{"formula": "Ge₇Si(001) slab", "sg": "C2/m, monoclinic", "case": "film thickness: 8.0 Å, termination: H", "xc": "PBE+D3", "ionization energy [eV]": 4.48}
{"formula": "AlCu₂GaO₄(112̄0) slab", "sg": "P3̄m1, trigonal", "case": "5.9 Å slab", "xc": "r2SCAN+D3(BJ)-ATM", "ionization energy [eV]": 4.79}
{"formula": "GaS", "case": "ultrathin sheet", "xc": "HSE06@PBE", "ionization energy [eV]": 6.84}
{"formula": "thortveitite-type Mg2As2O7", "sg": "C2/m", "case": "(110) surface, 5.1 Å film", "xc": "PBEsol", "remark": "doubtful: the cells may differ in a second way, such as a distortion that only some of them made, so their differences needn't come from the stated change", "ionization energy [eV]": 7.68}
{"formula": "AlAsGaN(112̄0) slab", "sg": "P3m1, trigonal", "case": "7.0 Å slab", "xc": "PBEsol", "ionization energy [eV]": 4.91}
{"formula": "In₂SSe", "sg": "P2₁/m, monoclinic", "case": "ultrathin sheet, 1 ML", "xc": "HSE06@PBE", "ionization energy [eV]": 6.04}
{"formula": "Hf2ZrSe6", "sg": "C2/m", "case": "sheet, 1 layer", "xc": "LDA", "ionization energy [eV]": 5.83}
{"formula": "Ge₂SiSn(112̄0) slab", "sg": "P3m1, trigonal", "case": "film thickness: 8.2 Å, termination: H", "xc": "PBEsol", "ionization energy [eV]": 4.66}
{"formula": "thenardite (Na₂O₄S)", "sg": "Fddd, orthorhombic", "case": "(001) slab, 9.3 Å slab", "xc": "PBEsol", "ionization energy [eV]": 6.98}
{"formula": "AlN₅Sc₄(110) slab", "sg": "I4/mmm, tetragonal", "case": "4.5 Å slab", "xc": "LDA", "ionization energy [eV]": 3.61}
{"formula": "Hg₂MgO₆Zn₃(100) slab", "sg": "C2, monoclinic", "case": "10.1 Å slab", "xc": "PBE", "ionization energy [eV]": 5.88}
{"formula": "Al₂InSb₃(100) slab", "sg": "Imm2, orthorhombic", "case": "8.9 Å slab", "xc": "PBEsol+D3(BJ)", "ionization energy [eV]": 4.70}
{"formula": "4H-SnS2", "sg": "P63mc", "case": "sheet, 1 layer", "xc": "PBEsol+D3", "ionization energy [eV]": 7.07, "measured": "SnS2 (P-3m1): ionisation energy 6.44 eV (single crystal, 300 K, slight surface contamination, possible band bending, XPS)"}
{"formula": "rutile O₂Sn(001) slab", "case": "9.7 Å slab", "xc": "PBE", "ionization energy [eV]": 6.55, "measured": "O2Sn (P42/mnm): ionisation energy 8.6 eV"}
{"formula": "ZrSnS4", "sg": "C2/m", "case": "sheet, 1 layer", "xc": "PBE+D3(BJ)", "ionization energy [eV]": 6.54}
{"formula": "AlAs₃Ga₂(112̄0) slab", "sg": "P3m1, trigonal", "case": "8.0 Å slab", "xc": "PBEsol", "ionization energy [eV]": 5.13}
{"formula": "AlFHfN₂(112̄0) slab", "sg": "P6̄m2, hexagonal", "case": "11.6 Å slab", "xc": "revPBE", "ionization energy [eV]": 3.91}
{"formula": "CGe", "sg": "P6̄m2, hexagonal", "case": "ultrathin sheet, 2 monolayers", "xc": "rSCAN", "remark": "doubtful", "ionization energy [eV]": 4.79}
{"formula": "AlIn₂P₃(100) slab", "sg": "Imm2, orthorhombic", "case": "8.1 Å slab", "xc": "PBEsol", "ionization energy [eV]": 5.43}
{"formula": "Zr4N4Cl3Br", "case": "neutral Br-on-Cl antisite (site 2 of 2) in a sheet, 36-atom cell", "xc": "r2SCAN", "remark": "doubtful", "ionization energy [eV]": 6.81}
{"formula": "Ge₂SSe", "sg": "P2₁/m, monoclinic", "case": "ultrathin sheet, 1 ML", "xc": "rev-vdW-DF2", "ionization energy [eV]": 4.80, "measured": "Ge2SSe (alloy, Pnma): ionisation energy 5.6 eV (XPS)"}
{"formula": "Al₂GaP₃(010) slab", "sg": "Imm2, orthorhombic", "case": "17.4 Å slab", "xc": "HSE06@PBE", "ionization energy [eV]": 6.01}
{"formula": "β-InSe", "sg": "P6₃/mmc, hexagonal", "case": "ultrathin sheet, 3 monolayers", "xc": "HSE06", "ionization energy [eV]": 5.92}
{"formula": "zinc-blende CdO(110) slab", "case": "7.3 Å slab", "xc": "PBE+D3", "ionization energy [eV]": 5.59}